{"formula": "ZrFe₆Si₆", "sg": "Cmmm", "xc": "r²SCAN", "average DOS within approximately ±0.4 eV of the Fermi level [states/eV per atom]": 0.670, "maximum site-projected spin moment [Bohr magnetons]": 2.005}
{"formula": "ordered W₀.₃₇₅Mo₀.₆₂₅N", "sg": "Cm", "case": "(001) in-plane biaxial strain of -2%", "xc": "GGA-PBE", "average DOS within approximately ±0.4 eV of the Fermi level [states/eV per atom]": 0.412}
{"formula": "PdNi₂", "sg": "I4/mmm", "case": "ferromagnetically ordered", "xc": "GGA-PBE", "average DOS within approximately ±0.4 eV of the Fermi level [states/eV per atom]": 1.497, "spin polarisation in the vicinity of the Fermi level [%]": -63.07, "maximum site-projected spin moment [Bohr magnetons]": 0.717}
{"formula": "Ba₃TaTi₂O₉", "sg": "P4/mmm", "case": "(001) in-plane biaxial strain of -1%", "xc": "WC", "average DOS within approximately ±0.4 eV of the Fermi level [states/eV per atom]": 0.183}
{"formula": "WSnSe₄", "sg": "Pmn2₁", "case": "at a pressure of 4 GPa", "xc": "GGA-PBEsol", "average DOS within approximately ±0.4 eV of the Fermi level [states/eV per atom]": 0.429}
{"formula": "Ag₂CuSn", "sg": "P3m1", "xc": "GGA-PBEsol", "remark": "doubtful", "average DOS within approximately ±0.4 eV of the Fermi level [states/eV per atom]": 0.347}
{"formula": "ordered ScTa₀.₅Nb₀.₅N₂", "sg": "P3m1", "case": "at a pressure of 5 GPa", "xc": "GGA-PBE", "average DOS within approximately ±0.4 eV of the Fermi level [states/eV per atom]": 0.120}
{"formula": "ScHfMo₂Ga₂", "sg": "Amm2", "case": "under uniaxial strain of +1.5% in the [010] direction", "xc": "GGA-PBEsol", "remark": "doubtful: the average over energy may be far from the value at the Fermi level itself, and can even change the other way", "average DOS within approximately ±0.4 eV of the Fermi level [states/eV per atom]": 0.721}
{"formula": "TaSSe", "sg": "P-3m1", "case": "P-3m1 order with 10% unlike pairs", "xc": "PBE+D3(BJ)", "remark": "doubtful", "average DOS within approximately ±0.4 eV of the Fermi level [states/eV per atom]": 0.639}
{"formula": "W₂NbMoGe₂Si₆", "sg": "Pm", "case": "(001) in-plane biaxial strain of -1%", "xc": "r²SCAN+rVV10", "average DOS within approximately ±0.4 eV of the Fermi level [states/eV per atom]": 0.210}
{"formula": "MnCoSb₆", "sg": "C2/m", "xc": "GGA-PBEsol", "average DOS within approximately ±0.4 eV of the Fermi level [states/eV per atom]": 0.464, "spin polarisation in the vicinity of the Fermi level [%]": -72.22, "maximum site-projected spin moment [Bohr magnetons]": 2.071}
{"formula": "beta-Fe₂PO₅", "case": "at a pressure of 10 GPa", "measured": "Fe2PO5 (Pnma) at ambient pressure: ordered moment 4.22 μB (for Fe, the larger of two iron sites, at 12.1 K)", "xc": "GGA-PBEsol", "average DOS within approximately ±0.4 eV of the Fermi level [states/eV per atom]": 0.513, "maximum site-projected spin moment [Bohr magnetons]": 3.643}
{"formula": "CoNiSi₄", "sg": "C2/m", "case": "(001) in-plane biaxial strain of -0.8%", "xc": "GGA-PBEsol", "average DOS within approximately ±0.4 eV of the Fermi level [states/eV per atom]": 0.179, "strain energy [meV per atom]": 1.414, "⟨σ∥⟩ (tension positive) [GPa]": -2.196}
{"formula": "Nb₄CoS₈", "sg": "P6₃/mmc", "xc": "GGA-PBE", "average DOS within approximately ±0.4 eV of the Fermi level [states/eV per atom]": 0.450}
{"formula": "Sc₈P₃I₃", "sg": "C2/m", "case": "under uniaxial strain of -1.5% in the [001] direction", "xc": "r²SCAN", "average DOS within approximately ±0.4 eV of the Fermi level [states/eV per atom]": 0.690, "strain energy [meV per atom]": 1.051, "σ_uniaxial (tensile > 0) [GPa]": -0.958}
{"formula": "V₂TaTiC₄", "sg": "P2/c", "case": "+1.5% biaxial strain parallel to (100), zero out-of-plane strain", "xc": "r²SCAN", "average DOS within approximately ±0.4 eV of the Fermi level [states/eV per atom]": 0.429, "strain energy [meV per atom]": 9.933, "⟨σ∥⟩ (tension positive) [GPa]": 10.48}
{"formula": "IrPt3Ni4Si8", "sg": "Pm", "case": "+1.6% uniaxial strain along [100], other dimensions held", "xc": "GGA-PBE", "average DOS within approximately ±0.4 eV of the Fermi level [states/eV per atom]": 0.282}
{"formula": "WCrO₄", "sg": "Cmmm", "xc": "GGA-PBE", "remark": "doubtful: the cell's symmetry or starting geometry may have kept it from a lower structure", "average DOS within approximately ±0.4 eV of the Fermi level [states/eV per atom]": 0.190, "maximum site-projected spin moment [Bohr magnetons]": 2.283}
{"formula": "AgMnO₂", "sg": "P6₃/mmc", "case": "using the AgCoO₂ cell parameters", "xc": "GGA-PBE", "average DOS within approximately ±0.4 eV of the Fermi level [states/eV per atom]": 0.554, "spin polarisation in the vicinity of the Fermi level [%]": -64.52, "maximum site-projected spin moment [Bohr magnetons]": 2.167}
{"formula": "TaNb₅P₆", "sg": "Imm2", "case": "(010) in-plane biaxial strain of +1.2%", "xc": "r²SCAN", "average DOS within approximately ±0.4 eV of the Fermi level [states/eV per atom]": 0.224}
{"formula": "NbSi₆C₇", "sg": "R3m", "case": "(0001) in-plane biaxial strain of +1%", "xc": "r²SCAN", "average DOS within approximately ±0.4 eV of the Fermi level [states/eV per atom]": 0.157, "strain energy [meV per atom]": 3.734, "⟨σ∥⟩ (tension positive) [GPa]": 5.317}
{"formula": "NiIn4", "sg": "Ccce", "case": "+2% biaxial strain in the (001) plane", "xc": "GGA-PBE", "average DOS within approximately ±0.4 eV of the Fermi level [states/eV per atom]": 0.494}
{"formula": "PtNiSi₂", "sg": "Pm", "case": "[100]–[010] shear strain: +4.5%", "xc": "GGA-PBEsol", "average DOS within approximately ±0.4 eV of the Fermi level [states/eV per atom]": 0.241, "strain energy [meV per atom]": 8.672, "shear stress [GPa]": 4.759}
{"formula": "NbW₂MoS₈", "sg": "P6̄m2", "xc": "DFT-LDA", "remark": "doubtful", "average DOS within approximately ±0.4 eV of the Fermi level [states/eV per atom]": 0.188}